{"compound": "Zn2Si3O8", "space_group": "C2/m, #12", "method": "DFT (PBEsol)", "theoretical widest gap near the Fermi level [eV]": 3.363, "theoretical gap between filled and empty levels [eV]": 3.363}
{"compound": "LaRhGa4Ge2", "space_group": "P4/mmm, #123", "method": "hybrid DFT (HSE06)", "theoretical band gap [eV]": 0.0}
{"compound": "Pt3Ni7(110) surface", "space_group": "C2/m, #12", "system": "film 14.0 angstroms in thickness", "method": "DFT (r2SCAN)", "net magnetic moment [μB per atom]": 0.7}
{"compound": "Y2PtNi3Si4", "space_group": "P-4m2, #115", "system": "Bi_Si defect (site 1 of 3), substitution level 1/16", "method": "HSE03", "density of states within about 0.4 eV of the Fermi level [states/eV per atom]": 0.381}
{"compound": "YHfIr2", "space_group": "Immm, #71", "method": "HSE12s", "density of states within about 0.4 eV of the Fermi level [states/eV per atom]": 0.405}
{"compound": "AuAg2Sn", "space_group": "I-4m2, #119", "system": "In_Ag defect (site 1 of 2), substitution level 1/16", "method": "DFT (PBEsol)", "density of states within about 0.4 eV of the Fermi level [states/eV per atom]": 0.348}
{"compound": "Y4NbN5(100) surface", "space_group": "I4, #79", "system": "film 11.2 angstroms in thickness", "method": "hybrid DFT (HSE06)", "theoretical band gap [eV]": 0.0}
{"compound": "NiAg8In5", "space_group": "Pm, #6", "system": "neutral Ni_Ag defect (site 7 of 8), supercell of 28 atoms", "method": "HISS", "density of states within about 0.4 eV of the Fermi level [states/eV per atom]": 0.279}
{"compound": "potassium trifluorostannate(II)", "space_group": "R-3, #148", "system": "(10-11) face, film 10.7 angstroms in thickness", "method": "DFT-LDA", "ionization potential [eV]": 5.3}
{"compound": "HfPo(11-20) surface", "space_group": "P63/mmc, #194", "system": "film 3.7 angstroms in thickness", "method": "DFT (PBEsol)", "density of states within about 0.4 eV of the Fermi level [states/eV per atom]": 1.466}
{"compound": "Mg8In", "space_group": "I4/mmm, #139", "system": "neutral V_Mg defect (next to 2 In and 10 Mg), supercell of 27 atoms, under magnesium-rich conditions", "method": "DFT-LDA", "remark": "doubtful: it includes the strain energy of another functional's geometry", "formation energy [eV]": 0.9}
{"compound": "IrCo4Ni3", "space_group": "P3m1", "method": "hybrid DFT (HSE06)", "remark": "doubtful: it includes the strain energy of another functional's geometry", "formation energy [eV per atom]": 0.0}
{"compound": "NaAgF4", "space_group": "I4/mcm", "system": "neutral Na vacancy, 24-atom cell", "method": "DD-PBE0", "remark": "doubtful: the moment doesn't fit the electron count, so bands are partly filled on this k-mesh", "theoretical widest gap near the Fermi level [eV]": 3.534, "theoretical gap between filled and empty levels [eV]": 0.000, "net spin moment of the cell [μB]": 0.750, "largest spin moment on one atom [μB]": 0.099}
{"compound": "magnesium tin nitride", "space_group": "Pna21, #33", "system": "Nb_Sn defect, substitution level 1/8", "method": "DFT (r2SCAN)", "lattice constant a [Å]": 5.933, "lattice constant b [Å]": 6.882, "lattice constant c [Å]": 5.481, "mean distance from the doped site to its 4 nearest neighbours [Å]": 1.961, "change in volume per atom [%]": 0.448}
{"compound": "NbAu2", "space_group": "P6/mmm", "system": "Bi substituting for Nb, 1 in 9", "method": "DFT (PBEsol)", "density of states within about 0.4 eV of the Fermi level [states/eV per atom]": 0.459}
{"compound": "FeSi-type RuSi", "space_group": "P213", "method": "MS1", "theoretical widest gap near the Fermi level [eV]": 0.357, "theoretical gap between filled and empty levels [eV]": 0.357, "measured": "band gap = 0.26 eV (electrical transport)"}
{"compound": "NiTeS", "space_group": "P3m1, #156", "system": "ultrathin sheet, 1 layer thick", "method": "MGGAC", "theoretical band gap [eV]": 0.0}
{"compound": "NaCaClBr2", "space_group": "Cmcm", "system": "(100) surface, 6.2 Å film", "method": "WC", "remark": "doubtful: it includes the strain energy of another functional's geometry", "surface energy [J/m²]": 0.4}
{"compound": "NiCu4Al5(101) surface", "space_group": "P4/mmm, #123", "system": "film 11.6 angstroms in thickness", "method": "DFT (PBEsol)", "work function [eV]": 4.5}
{"compound": "SrCaAg2As2", "space_group": "P-3m1, #164", "system": "neutral Ag_As defect, 24-atom supercell, elemental reference states", "method": "DFT (r2SCAN)", "remark": "doubtful", "formation energy [eV]": 2.5}
{"compound": "ZrNi8Zn3", "space_group": "P3m1", "system": "neutral Zr-on-Ni antisite (site 2 of 4), 36-atom cell, from the pure elements", "method": "DFT (PBEsol)", "formation energy [eV]": -0.6}
{"compound": "TaMoS4", "space_group": "Amm2, #38", "method": "r2SCAN+D3(BJ)", "density of states within about 0.4 eV of the Fermi level [states/eV per atom]": 0.335}
{"compound": "Ga2Al3P4Sb", "space_group": "Imm2, #44", "system": "As_P defect (site 3 of 4), substitution level 1/12", "method": "optB88-vdW", "theoretical widest gap near the Fermi level [eV]": 0.922, "theoretical gap between filled and empty levels [eV]": 0.922}
{"compound": "Ba7Sb4O(001) surface", "space_group": "C2/m, #12", "system": "film 9.7 angstroms in thickness", "method": "DFT (r2SCAN)", "ionization potential [eV]": 2.8}